Computed values

Compound & Symmetry & Case & Method & Remark & Cell volume per atom [Å³/atom] & observed \\
\hline
monoclinic Sb$_2$STe$_2$ & P2/m, No. 10 & under uniaxial strain of -1% in the [010] direction & r2SCAN+rVV10 & - & 30.1 & - \\
hexagonal SnFe & P6/mmm, No. 191 & - & LDA & - & 16.4 & volume = 18.15 Å³/atom (diffraction) \\
hexagonal Co$_7$Mn & P$\bar{6}$m2, No. 187 & - & r²SCAN & doubtful & 11.1 & - \\
rhombohedral AlIrF$_6$ & R$\bar{3}$, No. 148 & - & mBEEF & - & 11.6 & - \\
cubic PtPdTa$_6$ & Pm$\bar{3}$, No. 200 & under uniaxial strain of +1.6% in the [111] direction & PBEsol & - & 17.0 & - \\
A15 CoV$_3$ & - & - & PET-OMat-S (machine-learned potential) & - & 12.5 & - \\
SrS4 & C2/c & - & SevenNet-l3i5 (machine-learned potential) & - & 23.1 & - \\
trigonal BiInAu$_2$Ni & P3m1, No. 156 & - & r2SCAN+rVV10 & - & 22.3 & - \\
rhombohedral In$_2$Hf$_5$N$_3$ & R$\bar{3}$m, No. 166 & - & PET-OMat-S (machine-learned potential) & - & 15.9 & - \\
triclinic C$_{10}$H$_{10}$O$_4$Te$_2$ & P$\bar{1}$, No. 2 & - & HSE06+D3 & - & 11.6 & - \\
MgScRhPt & F-43m & - & WC & - & 15.8 & - \\
cubic RuTlCsCl$_6$ & F$\bar{4}$3m, No. 216 & - & SevenNet-l3i5 (machine-learned potential) & - & 30.0 & - \\